First-principles data

NaZn$_{2}$AlSe$_{4}$ (space group I-42m) by GGA-PBEsol → atomic volume 24.3 Å^3/atom
Cu3Au-type Pd$_{3}$Sn, (111) biaxial strain, ε = -1.5% by PET-OMAD-S (machine-learned potential) → atomic volume 15.4 Å^3/atom [expt.: unstrained Pd3Sn (Pm-3m): volume 15.71 Å³/atom (diffraction)]
CsRbPdSe$_{2}$ (space group Imm2) by HSE → atomic volume 31.4 Å^3/atom
GeH$_{3}$F$_{2}$NOS (space group P-1), 0.5 GPa by rVV10 → atomic volume 12.9 Å^3/atom
CuMn$_{2}$NbO$_{6}$ (space group R3) by r²SCAN+rVV10 → atomic volume 10.7 Å^3/atom
Fe3CoAl4 (space group P4/mmm), at 8 GPa by MACE-MPA-0 (machine-learned potential) → atomic volume 11.1 Å^3/atom
ZrTiSe2H2Br2 (space group R3m), -0.75% biaxial strain in the (0001) plane by r²SCAN+D3(BJ) → atomic volume 17.7 Å^3/atom
Ti$_{2}$V$_{2}$C$_{3}$ (space group R3m), (0001) biaxial strain, ε = +2% by PET-OMat-S (machine-learned potential) → atomic volume 11.0 Å^3/atom
Pb$_{3}$AsClBr$_{2}$ (space group P4/mmm) by GGA-PBEsol → atomic volume 31.5 Å^3/atom
Ga$_{4}$N$_{3}$P (space group Cm) by GGA-PBEsol → atomic volume 13.3 Å^3/atom
Sc5Co4Sb (space group P4/mmm), spins ferromagnetic by GGA-PBEsol → atomic volume 16.2 Å^3/atom
AgAu$_{3}$Ga$_{4}$O$_{8}$ (space group R-3m) by HSE → atomic volume 12.1 Å^3/atom
L12 TiPd3 (space group Pm-3m) by EAM (force field) → atomic volume 15.7 Å^3/atom [expt.: volume 13.94 Å³/atom (diffraction)]
ZnN$_{6}$ (space group C2) by GGA-PBEsol → atomic volume 14.0 Å^3/atom
Rh$_{5}$RuAl$_{6}$ (space group Cmmm) by WC → atomic volume 13.3 Å^3/atom
C$_{6}$H$_{4}$Br$_{2}$O$_{2}$S (space group Pc) by r²SCAN+D3(BJ)-ATM → atomic volume 13.7 Å^3/atom
SnTe (space group Pnma) by GGA-PBEsol → atomic volume 30.2 Å^3/atom [expt.: SnTe (Fm-3m): volume 31.11 Å³/atom (diffraction)]
C5H5FBrN (space group P21/m), at 1.5 GPa by rVV10 → atomic volume 10.9 Å^3/atom
C$_{4}$H$_{9}$NO$_{4}$Se (space group Pc), 2 GPa by r²SCAN+D3(BJ) → atomic volume 8.8 Å^3/atom
carbon ditelluride (space group P4$_{2}$/mnm) by HSE06+D3 → atomic volume 40.3 Å^3/atom
TaMn2Ga (space group Fm-3m) by BEEF-vdW → atomic volume 13.5 Å^3/atom
Mn2Al (space group I4/mmm), +0.5% biaxial strain in the (110) plane by r²SCAN → atomic volume 11.4 Å^3/atom
CaWF6 (space group Fm-3m) by PET-MAD-S 1.6 (machine-learned potential) → atomic volume 18.9 Å^3/atom
LiVPO$_{5}$ (space group Aem2) by PET-OMat-S+D3(BJ) (machine-learned potential) → atomic volume 11.0 Å^3/atom
tin (space group Cmcm), (001) biaxial strain, ε = -1.5% by GFN1-xTB (tight binding) → atomic volume 36.7 Å^3/atom [expt.: unstrained Sn (I41/amd): volume 27.05 Å³/atom (diffraction)]
Zr4Pd5In (space group P4/mmm) by r²SCAN+D3(BJ) → atomic volume 18.2 Å^3/atom
Mg$_{4}$RhPd$_{2}$Ag (space group R-3m) by PET-OMat-S (machine-learned potential) → atomic volume 16.4 Å^3/atom
SbN$_{9}$ (space group R-3), 0.5 GPa by HSE06+D3 → atomic volume 14.5 Å^3/atom
NaSeO$_{4}$ (space group P-1) by optB88-vdW (remark: doubtful: it relaxed to a cell whose proportions differ from the given one's by over 8%) → atomic volume 14.1 Å^3/atom
HfSn$_{2}$SSe$_{5}$ (space group P3m1) by rev-vdW-DF2 → atomic volume 25.5 Å^3/atom
MgLaPtIn$_{3}$ (space group Pmma), (001) biaxial strain, ε = -3% by GGA-PBEsol → atomic volume 21.8 Å^3/atom
Au3Cu2 (space group P-3m1), +2.4% uniaxial strain along [11-20] by r²SCAN → atomic volume 16.4 Å^3/atom